First-principles data

| Formula | Symmetry | System | Theory | Remark | Result | experiment |
|---|---|---|---|---|---|---|
| ZnAlSbS | R3m | - | DFT-PBEsol | without LO-TO splitting | highest Γ-point phonon frequency 407 cm-1 | - |
| Cd3Hg2Zn2Se7 | R3m | - | PET-OMat-S (machine-learned potential) | - | elastic modulus C44 15.32 GPa; Poisson's ratio (Voigt–Reuss–Hill average) 0.331; longitudinal sound velocity v_l (polycrystalline) 3.382 km s⁻¹; transverse wave speed c_T in a polycrystalline solid 1.699 km s⁻¹; Debye characteristic temperature from elastic data 186.1 K | - |
| InGa3PAs3 | R3m | - | DFT-r2SCAN | - | mean atomic volume 23.5 A^3/atom | - |
| AlBN2 | Pmc2_1 | +0.5% isotropic strain within the (001) plane | CHGNet 0.3.0 (machine-learned potential) | - | mean atomic volume 8.2 A^3/atom | - |
| Mg5PdAl | P4/mmm | - | DFT-r2SCAN | - | resistivity ρ at 300 K 7.0 μΩ cm | - |
| Ca2RhCuGa | Imm2 | at 0.5 gigapascals | DFT-r2SCAN | - | maximum first-shell Ca–neighbour separation r_max 3.564 Å; relative change in volume ΔV/V_0 -0.758 % | - |
| TiS | P63/mmc | -2.4% biaxial strain in the (10-10) plane, other dimensions held | DFT (LDA) | doubtful: the average over energy may be far from the value at the Fermi level itself, and can even change the other way | D(E) averaged from about 0.2 eV below to about 0.2 eV above E_F 0.550 states/eV per atom | - |
| Al2SiO5 | Cmcm | using the Al2TiO5 cell parameters | DFT-r2SCAN | - | computed electronic band gap 5.39 eV | unstrained Al2SiO5 (Pnma): band gap 9.1 eV (single crystal, XPS valence edge plus core-level electron energy loss onset) |
| TiCuZn | P4mm | - | DFT-PBEsol | - | resistivity ρ at 300 K 24.3 μΩ cm | - |
| ZrSn6 | Fm-3m | - | AM05 | - | longitudinal sound velocity v_l (polycrystalline) 3.457 km s⁻¹; transverse wave speed c_T in a polycrystalline solid 1.477 km s⁻¹; Debye characteristic temperature from elastic data 167.6 K | - |
| Heusler Co2MnTi | Fm-3m | - | DFT (LDA) | - | D(E) averaged from about 0.2 eV below to about 0.2 eV above E_F 0.631 states/eV per atom; average electron speed at the Fermi level 2.693 10⁵ m/s; degree of spin polarisation around E_F 4.23 %; largest atomic spin magnetic moment 2.760 Bohr magnetons | - |
| α-NaN3 | - | - | WC | doubtful: it includes the strain energy of another functional's geometry | formation energy from the elements -0.12 eV per atom | NaN3 (R-3m): formation enthalpy 21.7 kJ/mol (298.15 K) |